DFT results

| Compound | Symmetry | System | experiment | Method | Remark | Result |
|---|---|---|---|---|---|---|
| RuPd | R-3m | - | - | DFT-r2SCAN | - | density of states N(E) averaged over approximately EF ± 0.2 eV 1.337 states/eV per atom; average Fermi velocity 4.079 10⁵ m/s; direction-averaged ωp 7.629 eV; free-carrier plasma energy in the ab plane 7.607 eV; ħω_p,c 7.673 eV; ρ0λ averaged over transport directions 4.719 10⁻¹⁶ Ω m² |
| Cu2ZnSiSe2Te2 | Fmm2 | under uniaxial strain of +2% in the [001] direction, other dimensions fixed | - | PET-OMAD-S (machine-learned potential) | without LO-TO splitting | ω_max(Γ) 358 cm^-1 |
| Fr4ZnAs2 | R-3m | at the lattice parameters of Fr4ZnP2 | - | DFT-PBEsol | - | lowest zone-centre optic mode frequency (negative when imaginary) 22.64 cm^-1 |
| ordered Mg0.25Hg0.125Zn0.625Te | P3m1 | - | - | PET-OMat-S+D3(BJ) (machine-learned potential) | - | shear modulus (VRH average) 16.40 GPa; Hill-averaged Young's modulus 43.68 GPa; single-crystal elastic constant C11 65.75 GPa; single-crystal elastic constant C12 33.94 GPa; single-crystal elastic constant C13 27.48 GPa; single-crystal elastic constant C33 81.04 GPa |
| YAgTe2 | P-3m1 | - | YAgTe2 (trigonal, CuScS2 type, P3m1): density 6.6 g/cm³ (X-ray) | DFT-r2SCAN | - | density 6.489 g/cm^3; mean nearest-neighbour (NN) spacing 3.058 Å; cell parameter a 4.357 Å; c 7.036 Å; average distance from the Te site to its 6 nearest neighbors 3.070 Å |
| ordered AlP0.6Sb0.4 | R3m | (10-10) biaxial strain, ε = -4.5% | - | DFT-PBEsol | - | average volume per atom 22.4 Å³ per atom |
| MnP-type nickel germanide | - | - | - | DFT-r2SCAN | - | density of states N(E) averaged over approximately EF ± 0.2 eV 0.302 states/eV per atom |
| Ta3W | P4/mmm | - | - | DFT-r2SCAN | - | cell parameter a 4.620 Å; c 3.269 Å; density 17.29 g/cm^3; mean nearest-neighbour (NN) spacing 2.830 Å |
| ordered Cd0.5Hg0.5S | I-42d | (100) biaxial strain, ε = +1% | - | DFT-r2SCAN | - | average volume per atom 25.8 Å³ per atom |
| MgAg2SnSe3Te | Cm | - | - | DFT-PBEsol | - | lowest zone-centre optic mode frequency (negative when imaginary) 28.91 cm^-1 |
| Mg2Cd2Se3Te | Pm | - | - | optB88-vdW | - | E_f -0.89 eV per atom |
| ordered In0.8Al0.2Sb | I-4m2 | - | - | AM05 | - | average volume per atom 33.8 Å³ per atom |
| vanadium diphosphide | C2/m | - | - | DFT-r2SCAN | - | compression modulus 160 GPa |
| YSc3S4 | Pm-3m | - | - | DFT (LDA) | - | density of states N(E) averaged over approximately EF ± 0.4 eV 0.548 states/eV per atom |
| scandium aluminate | R3c | - | ScAlO3 (orthorhombic perovskite, Pnma): bulk modulus 232 GPa (298 K) | DFT-PBEsol | - | compression modulus 190 GPa |
| Heusler ScPt2In | - | - | - | DFT-PBEsol | - | density of states N(E) averaged over approximately EF ± 0.2 eV 0.447 states/eV per atom; average Fermi velocity 7.415 10⁵ m/s; direction-averaged ωp 6.238 eV; ρ0λ averaged over transport directions 9.687 10⁻¹⁶ Ω m² |
| layered perovskite strontium pyroniobate | Cmc2_1 | - | - | SevenNet-0 (machine-learned potential) | - | lowest zone-centre optic mode frequency (negative when imaginary) 39.59 cm^-1 |
| SnLa2TiO6 | P21/c | - | - | SevenNet-l3i5 (machine-learned potential) | - | average volume per atom 14.5 Å³ per atom |
| ZnCd2Te3 | P3m1 | - | - | DFT-HSE06 | - | computed minimum direct energy gap 1.552 eV |
| MoAlN2 | I4_1/amd | - | - | SG4 | - | average volume per atom 9.2 Å³ per atom |
| ordered MgS0.8Te0.2 | I-4m2 | - | - | r2SCAN+D3(BJ)-ATM | - | average volume per atom 24.3 Å³ per atom |
| V2Ir3Sn | P4/mmm | - | - | r2SCAN+SOC | - | average volume per atom 14.8 Å³ per atom |
| Pb2MgSe2Te | Immm | - | - | DFT-HSE06 | - | computed bandgap 0.65 eV |
| YScCu2Te4 | P2/m | - | - | DFT-r2SCAN | - | lowest zone-centre optic mode frequency (negative when imaginary) 46.12 cm^-1 |
| RuIn3 | P4_2/mnm | (110) biaxial strain, ε = +2% | - | HSE03 | - | computed bandgap 0.39 eV |
| Sn2GaO | R3m | - | - | DFT-HSE06 | - | lowest zone-centre optic mode frequency (negative when imaginary) 29.10 cm^-1 |
| Mn3PdPt2Ni6 | C2/m | - | - | DFT-HSE06 | doubtful: the cell isn't fully relaxed | density of states N(E) averaged over approximately EF ± 0.4 eV 0.345 states/eV per atom; spin polarization P close to the Fermi level -31.24 %; largest single-site spin moment (m_max) 4.256 μ_B; ΔH_mix relative to MnPtNi2 (P4/mmm) and MnPdNi2 (P4/mmm) 0.833 meV per atom |
| defect chalcopyrite CdGa2Se4 | I-4 | - | volume 25.28 Å³/atom (diffraction) | DFT (LDA) | - | average volume per atom 24.6 Å³ per atom |
| ordered LaAl1.5Ga0.5 | Pmm2 | - | - | SevenNet-0 (machine-learned potential) | - | E_f -0.55 eV per atom |
| Zr2CoNi | P2_1/m | 12 GPa | - | PBEsol+DMFT | - | max. long-lived d moment (PM state) 0.061 μ_B; largest equal-time local magnetic moment of any d shell 1.408 μ_B; mass enhancement m*/m 1.089 |
| TaZr2TiN4 | Pmm2 | - | - | DFT-PBEsol | - | density of states N(E) averaged over approximately EF ± 0.2 eV 0.384 states/eV per atom; shear modulus (VRH average) 156.5 GPa; Hill-averaged Young's modulus 398.1 GPa; VRH Poisson's ratio 0.272; longitudinal acoustic velocity (polycrystalline average) 7.456 km/s; transverse elastic wave velocity in the polycrystal 4.174 km/s |
| LaLu3O6 | R3 | at the lattice parameters of LaY3O6 | - | DFT-HSE06 | - | computed minimum direct energy gap 5.536 eV |